Li2MnO2 (lithium manganese oxide) (space group P42/nmc) | r2SCAN | formation energy from the elements -1.95 eV atom⁻¹
Li2Te (lithium telluride) (space group P4/nmm) | PBE | formation energy from the elements -0.99 eV atom⁻¹; vs expt.: Li2Te (Fm-3m): formation enthalpy = -355.64 kJ/mol (298.15 K)
Y2Hf5O13 (yttrium hafnium oxide) (space group P1) | PBE | formation energy from the elements -3.48 eV atom⁻¹
Cs2PdF5 (cesium palladium fluoride) (space group P4/mmm) | r2SCAN | formation energy from the elements -2.38 eV atom⁻¹
Sr3NiPtO6 (strontium nickel platinum oxide) (space group R-3c) | r2SCAN+U | formation energy from the elements -2.22 eV atom⁻¹
intermetallic HfNi (space group Pnma) | r2SCAN | formation energy from the elements -0.49 eV atom⁻¹; vs expt.: HfNi (Cmcm): formation enthalpy = -0.5006 eV/atom (298 K, direct synthesis calorimetry)
MnTa2O6 (manganese tantalum oxide) (space group P42/mnm) | r2SCAN+U | formation energy from the elements -2.99 eV atom⁻¹
BaSeF6 (space group R-3m) | r2SCAN+rVV10 | formation energy from the elements -2.72 eV atom⁻¹
LiAlB8 (lithium aluminum boride) (space group Cmmm) | PBE | formation energy from the elements 0.15 eV atom⁻¹
ZrBC (space group Cmcm) | r2SCAN | formation energy from the elements -0.72 eV atom⁻¹
ZnIn2S4 (zinc indium sulfide) (space group R3m) | r2SCAN+rVV10 | formation energy from the elements -0.76 eV atom⁻¹
Sr2BiI2 (strontium bismuth iodide) (space group R-3m) | r2SCAN+D3 | formation energy from the elements -1.47 eV atom⁻¹